DFT results

Compound, Space group, System, experiment, Theory, Remark, Maximum zone-center phonon frequency (no LO-TO splitting) [1/cm]
LuLi2O6I, "R-3, no. 148", at p = 8 GPa, -, PBEsol, without LO-TO splitting, 775
epsilon-CoSi, -, "+3% strain along [111], no Poisson relaxation", "unstrained CoSi (B20 cubic, P213): highest zone-centre phonon = 423.4 cm⁻¹ (single crystal, 40 K, inelastic neutron scattering)", vdW-DF2, without LO-TO splitting, 380
NaScF4, "P4/mmm, no. 123", -, -, SevenNet-0 (machine-learned potential), without LO-TO splitting, 432
hcp Fe, "P63/mmc, no. 194", "(11-20)-plane biaxial strain: +1.5%, cell clamped out of plane", -, LDA, without LO-TO splitting, 319
RhMgTlI6, "P312, no. 149", -, -, PET-MAD-S 1.6 (machine-learned potential), without LO-TO splitting, 212
Cd2Be2S3Se, R3m, -0.5% uniaxial strain along [1-100], -, r2SCAN, without LO-TO splitting, 614
FeLiF6, "R-3, no. 148", -, -, PET-OMat-S (machine-learned potential), without LO-TO splitting, 611
Sb2Se2Te, "R3m, no. 160", "+2.4% strain along [1-100], no Poisson relaxation", -, SevenNet-l3i5+D3(BJ) (machine-learned potential), without LO-TO splitting, 184
AgTaGe2, "P4/nmm, no. 129", -, -, HSE06, without LO-TO splitting, 230
1T-PdSe2, P-3m1, +1.5% shear strain between [0001] and [1-100], "unstrained PdSe2 (orthorhombic puckered pentagonal layered, Pbca): highest zone-centre phonon = 271.5 cm⁻¹ (300 K, Raman)", r2SCAN, without LO-TO splitting, 231
Zr2HfS2Se4, "P3m1, no. 156", at p = 3 GPa, -, rVV10, without LO-TO splitting, 316
Sb2S2Te, "C2/m, no. 12", -, -, rev-vdW-DF2, without LO-TO splitting, 254
SnIn, "P4/mmm, no. 123", -, -, HSE06, without LO-TO splitting, 80
Eu2Cu2SiGe, P-6m2, on the lattice of Ca2Cu2SiGe, -, r2SCAN, doubtful: it relaxed to a cell whose proportions differ from the given one's by over 8%; without LO-TO splitting, 324
Zn3HgSeTe3, "R3m, no. 160", -, -, Stillinger-Weber (force field), without LO-TO splitting, 302
SiO2, "Ibam, no. 72", -, "SiO2 (rutile (stishovite), P42/mnm): highest zone-centre phonon = 967 cm⁻¹ (Raman scattering)", r2SCAN, without LO-TO splitting, 1230
KZn2BO3Cl2, R32, +0.75% biaxial strain in the (0001) plane, -, PBE0, without LO-TO splitting, 1272
Ga2TiMg, "P4/mmm, no. 123", +1.6% [001] uniaxial strain, -, PBEsol, without LO-TO splitting, 325
Cd5Se3Te2, Imm2, -, -, PBEsol, without LO-TO splitting, 188
PbOsNbLi, "F-43m, no. 216", -, -, LDA, without LO-TO splitting, 381
Cd2RuTa3, "P4/mmm, no. 123", -, -, PBEsol, without LO-TO splitting, 171
AlAuTe2, "R-3m, no. 166", -, -, PET-OMat-S+D3(BJ) (machine-learned potential), without LO-TO splitting, 319
AuKRbP, "P21/m, no. 11", -, -, PBEsol, without LO-TO splitting, 316
MoNa2O2Se2, "C2/c, no. 15", cell parameters taken from Na2MoO2S2, -, HISS, doubtful: it relaxed to a cell whose proportions differ from the given one's by over 8%; without LO-TO splitting, 964
PtSi, "Pm-3m, no. 221", -, -, rev-vdW-DF2, without LO-TO splitting, 92
Nb2Ru, P-3m1, -, -, HSE06, without LO-TO splitting, 256
Ti3Ta2Zn, Cmmm, -, -, PBEsol, "doubtful: the cells may differ in a second way, such as a distortion that only some of them made, so their differences needn't come from the stated change; without LO-TO splitting", 254
CuScSe2, "P-421m, no. 113", -, -, GAM, without LO-TO splitting, 213
ScAl3O6, "R-3, no. 148", -, -, PBEsol, without LO-TO splitting, 785
In3CdBa, "I-4m2, no. 119", +2% [100] uniaxial strain, -, PBEsol, without LO-TO splitting, 160
BeCl2, I-42d, -, -, PBEsol, without LO-TO splitting, 589
Zn2PdMo, "P4/mmm, no. 123", -, -, HSE06, without LO-TO splitting, 229